Simulation summary

DFT (PBEsol) run on rhombohedral HfWCN (space group R3m, rhombohedral) finished: density of states within about 0.2 eV of the Fermi level = 0.300 states/eV per atom, mean Fermi velocity = 6.717 10⁵ m/s
r2SCAN meta-GGA run on orthorhombic WTa (space group Cmme, orthorhombic), +1% biaxial strain in the (100) plane, other dimensions held finished: density of states within about 0.2 eV of the Fermi level = 0.721 states/eV per atom, mean Fermi velocity = 5.752 10⁵ m/s, energy relative to the unstrained cell = 5.873 meV/atom, mean in-plane stress, positive in tension = 5.367 GPa
r²SCAN+rVV10 run on fcc iridium (space group Fm-3m, cubic) finished: density of states within about 0.2 eV of the Fermi level = 0.895 states/eV per atom, mean Fermi velocity = 8.038 10⁵ m/s
DFT (PBE) run on tetragonal VZr2HfN4 (space group P4mm, tetragonal) finished: density of states within about 0.2 eV of the Fermi level = 0.495 states/eV per atom, spin polarisation near the Fermi level = 31.83 %, largest spin moment on one atom = 1.540 μB
r2SCAN meta-GGA run on hexagonal rhenium diboride finished: density of states within about 0.2 eV of the Fermi level = 0.198 states/eV per atom
DFT (PBEsol) run on Cr2MnB2 (space group P4/mbm), on the lattice of W2MnB2 finished: density of states within about 0.2 eV of the Fermi level = 0.674 states/eV per atom, spin polarisation near the Fermi level = 11.54 %, largest spin moment on one atom = 2.412 μB
r2SCAN meta-GGA run on orthorhombic TaZr (space group Cmmm, orthorhombic) finished: density of states within about 0.2 eV of the Fermi level = 1.552 states/eV per atom, mean Fermi velocity = 4.325 10⁵ m/s, energy relative to the P-3m1 structure = -93.12 meV/atom
WC run on C49 hafnium disilicide finished: density of states within about 0.2 eV of the Fermi level = 0.221 states/eV per atom
DFT (PBEsol) run on Fe2Ni2O (space group Cmmm), +1.5% uniaxial strain along [001] finished: density of states within about 0.2 eV of the Fermi level = 0.728 states/eV per atom, spin polarisation near the Fermi level = -56.79 %, largest spin moment on one atom = 2.917 μB, energy relative to the unstrained cell = 1.235 meV/atom, uniaxial stress, positive in tension = 2.539 GPa
DFT (PBEsol) run on monoclinic VTaTiSi6 (space group P2, monoclinic), -3% biaxial strain in the (001) plane, other dimensions held finished: density of states within about 0.2 eV of the Fermi level = 0.263 states/eV per atom, energy relative to the unstrained cell = 40.38 meV/atom, mean in-plane stress, positive in tension = -17.01 GPa
DFT-LDA run on tetragonal PbAgAs (space group P42/mmc, tetragonal) finished: density of states within about 0.2 eV of the Fermi level = 0.255 states/eV per atom
RPBE run on trigonal InBPAs (space group P3m1, trigonal), -0.8% biaxial strain in the (10-10) plane finished: density of states within about 0.2 eV of the Fermi level = 0.047 states/eV per atom
rSCAN run on hexagonal MoHfN2 (space group P-6m2, hexagonal) finished: density of states within about 0.2 eV of the Fermi level = 0.572 states/eV per atom, mean Fermi velocity = 2.921 10⁵ m/s
r2SCAN meta-GGA run on Pt2Mo-type Ni2V (space group Immm, orthorhombic) finished: density of states within about 0.2 eV of the Fermi level = 0.828 states/eV per atom, mean Fermi velocity = 3.589 10⁵ m/s
DFT (PBEsol) run on tetragonal PdHf2 (space group I4/mmm, tetragonal) finished: density of states within about 0.2 eV of the Fermi level = 0.594 states/eV per atom, mean Fermi velocity = 4.842 10⁵ m/s, Drude plasma energy (mean over directions) = 4.772 eV, Drude plasma energy (in the basal plane) = 4.817 eV, Drude plasma energy (along c) = 4.681 eV, resistivity times mean free path, ρλ (mean over directions) = 12.10 10⁻¹⁶ Ω m²
DFT (PBEsol) run on D03 triiron silicide, at 10 GPa finished: density of states within about 0.2 eV of the Fermi level = 0.919 states/eV per atom, mean Fermi velocity = 1.775 10⁵ m/s, spin polarisation near the Fermi level = 30.18 %, largest spin moment on one atom = 2.386 μB; vs lab value: Fe3Si (DO3, Fm-3m) at ambient pressure: ordered moment = 2.23 μB (for Fe, D site, 8 nearest Fe neighbours, neutron diffraction)
DFT (PBE) run on Hf4CN3 (space group Cmmm) finished: density of states within about 0.2 eV of the Fermi level = 0.244 states/eV per atom
DFT (PBE) run on orthorhombic Sn8AuNi (space group C222, orthorhombic) finished: density of states within about 0.2 eV of the Fermi level = 0.430 states/eV per atom
DFT (PBE) run on Zr2Ag (space group I4/mmm) finished: density of states within about 0.2 eV of the Fermi level = 0.662 states/eV per atom, mean Fermi velocity = 3.999 10⁵ m/s
AM05 run on MnN (space group P63mc) finished: density of states within about 0.2 eV of the Fermi level = 0.818 states/eV per atom, mean Fermi velocity = 2.720 10⁵ m/s, spin polarisation near the Fermi level = -41.01 %, largest spin moment on one atom = 1.240 μB, energy relative to the zinc blende structure = 112.5 meV/atom; vs lab value: MnN (θ, tetragonally distorted rocksalt, I4/mmm): ordered moment = 3.3 μB (for Mn, 298 K, neutron powder diffraction)
DFT (PBEsol) run on trigonal InAg (space group P3m1, trigonal), +2.4% biaxial strain in the (0001) plane, other dimensions held (remark: doubtful: the k-mesh, or the interpolation on it, may be too coarse) finished: density of states within about 0.2 eV of the Fermi level = 0.348 states/eV per atom
DFT (PBE) run on Ir2Ni2SiGe3 (space group Pm), at 8 GPa (remark: doubtful: the k-mesh, or the interpolation on it, may be too coarse) finished: density of states within about 0.2 eV of the Fermi level = 0.370 states/eV per atom
PW91 run on hexagonal CrNbGe (space group P-62m, hexagonal) finished: density of states within about 0.2 eV of the Fermi level = 0.555 states/eV per atom
r2SCAN meta-GGA run on monoclinic NiPt3Ge2Si2 (space group Pm, monoclinic), -4.5% biaxial strain in the (001) plane finished: density of states within about 0.2 eV of the Fermi level = 0.314 states/eV per atom
DFT-LDA run on orthorhombic VHfSe4 (space group Cmmm, orthorhombic), +3% uniaxial strain along [100] finished: density of states within about 0.2 eV of the Fermi level = 0.648 states/eV per atom, spin polarisation near the Fermi level = 64.83 %, largest spin moment on one atom = 0.896 μB
r²SCAN+rVV10 run on monoclinic MoSnCl4 (space group P2/m, monoclinic) finished: density of states within about 0.2 eV of the Fermi level = 0.149 states/eV per atom, spin polarisation near the Fermi level = 9.85 %, largest spin moment on one atom = 1.918 μB
PBE+D3(BJ) run on trigonal titanium(IV) sulfide (space group P-3m1, trigonal), +2.4% uniaxial strain along [1-100] (remark: doubtful) finished: density of states within about 0.2 eV of the Fermi level = 0.164 states/eV per atom
DFT (PBEsol) run on CuPt-ordered Ga2AsSb, at 1.5 GPa finished: density of states within about 0.2 eV of the Fermi level = 0.023 states/eV per atom
DFT-LDA run on monoclinic Sn2Ag3Ni3 (space group Pm, monoclinic) finished: density of states within about 0.2 eV of the Fermi level = 0.479 states/eV per atom
TPSS run on orthorhombic W2NbTaC2N2 (space group Pmm2, orthorhombic), +4.5% biaxial strain in the (001) plane finished: density of states within about 0.2 eV of the Fermi level = 0.081 states/eV per atom
r2SCAN meta-GGA run on orthorhombic TiWO4 (space group Cmmm, orthorhombic) finished: density of states within about 0.2 eV of the Fermi level = 0.582 states/eV per atom
DFT (PBE) run on PtMn3 (space group Pm-3m), on the lattice of PtNi3 finished: density of states within about 0.2 eV of the Fermi level = 1.193 states/eV per atom, spin polarisation near the Fermi level = 15.63 %, largest spin moment on one atom = 0.692 μB; vs lab value: PtMn3 (Pm-3m): ordered moment = 3 μB (for Mn, give or take 0.3, at 77 K, by neutron diffraction, on a powder)